We ran PBE+U on oxygen replacing nitrogen (O_N) in rocksalt titanium nitride in Fm-3m, no. 225 (1 out of 16) and found that its density of electronic states g(E) within roughly 0.4 eV on either side of the Fermi level is 0.386 states/eV per atom.
We ran PBE on a neutral Al vacancy in AlGa3N4 in P3m1 (32-atom cell) and found that its cell spin magnetic moment is 3.002 μ_B and its maximum local spin moment is 0.499 μ_B.
We ran HSE06@PBE on a two-dimensional crystal of 1T-hafnium disulfide (3-layer stack) and found that its VBM depth below vacuum is 6.87 eV.
When a (11-20)-oriented surface of trigonal intermetallic AuCuSn2 in P-3m1, no. 164 (6.3-Å-thick slab) is calculated with PBE, the surface energy σ is 0.84 J m-2.
When a thin film exposing the (001) face of indium (In) (around 9 angstroms thick, outermost indium swapped out for aluminum) is calculated with r²SCAN, the computed E_gap is 0.00 eV.
We ran RPBE on a neutral nitrogen monovacancy (V_N) (next to 3 Ge) in hexagonal ordered Ge1.5Si1.5N4 in P-6, no. 174 (28-atom supercell, elemental reference states) (remark: doubtful: it includes the strain energy of another functional's geometry) and found that its energy of formation is 2.15 eV.
We ran r²SCAN on a neutral tantalum monovacancy (V_Ta) in trigonal titanium tantalum niobium carbide (TiTaNbC3) in P3m1, no. 156 (24-atom supercell, elemental reference states) (remark: doubtful: it includes the strain energy of another functional's geometry) and found that its energy of formation is 5.37 eV.
When a (10-11)-oriented surface of rhombohedral boron subphosphide (B6P) in R-3m, no. 166 (9.5-Å-thick slab) is calculated with PBE, the conduction band minimum below the vacuum level is 5.53 eV.
When a thin film exposing the (110) face of mercury selenide (HgSe) (thickness ≈ 9 Å) is calculated with r²SCAN, the VBM depth below vacuum is 5.49 eV.
We ran PBEsol on A15 Nb3Bi and found that its Poisson's ratio (Hill) is 0.316, its vL (polycrystal) is 5.004 km/s, its speed of sound (shear waves, polycrystal) is 2.593 km/s and its θD from the mean sound velocity is 325.5 K.
We ran PBE on a two-dimensional crystal of Ga3TeSe2 and found that its avg. NN distance rNN is 2.518 Å, its distance between the outermost atomic planes is 5.188 Å, its a is 6.789 Å, its mean interatomic distance between selenium and its 3 nearest neighbouring atoms is 2.506 Å and its mean interatomic distance between tellurium and its 3 nearest neighbouring atoms is 2.691 Å.
In the lab, Ga2AlN3 (alloy, P63mc) shows a band gap of 4.09 eV (film, photoluminescence peak). We ran LDA on a neutral fluorine interstitial (F_i) in hexagonal gallium aluminum nitride (Ga2AlN3) in P6_3mc, no. 186 (36-atom supercell) and found that its computed largest energy gap near the Fermi level is 2.424 eV and its computed highest occupied to lowest unoccupied eigenvalue gap is 0.000 eV.